Crystal & Symmetry & System & expt. & Functional & Remark & Computed E$_g$ (direct) [eV] \\
\hline
ordered Mg$_{0.5}$Zn$_{0.5}$O & P-6m2, #187 & -0.8% axial strain in the [0001] direction & Mg0.5Zn0.5O (alloy, P63mc): band gap 4.5 eV (film) & HSE06@PBE & - & 3.871 \\
Cd2Mg3S3Se2 & R3m & - & - & r2SCAN & - & 2.382 \\
ordered PbHf$_{0.5}$Ti$_{0.5}$O$_3$ & I4/m, #87 & biaxial ε$_∥$ = +1.6%, (001) plane & - & PBEsol & - & 2.267 \\
YCl$_3$ & - & 2D sheet & - & HSE06 & - & 6.604 \\
rock salt SrSe & Fm-3m, #225 & biaxial ε$_∥$ = +3%, (001) plane & unstrained SrSe (NaCl type, Fm-3m): smallest direct gap 4.47 eV (single crystal, 2 K, direct gap at X point) & GW (G₀W₀@PBE) & - & 4.127 \\
TaVO$_5$ & I4mm, #107 & - & - & PBEsol & doubtful: the gap is so narrow that the bands may be crossed or inverted & 0.104 \\
BaTiV$_2$O$_8$ & I-4m2, #119 & 1.5 GPa & - & LDA+U & - & 1.822 \\
Li$_8$HfO$_6$ & R-3, #148 & (0001) plane strained biaxially by +1.6%, remaining dimensions unchanged & - & AM05 & - & 5.502 \\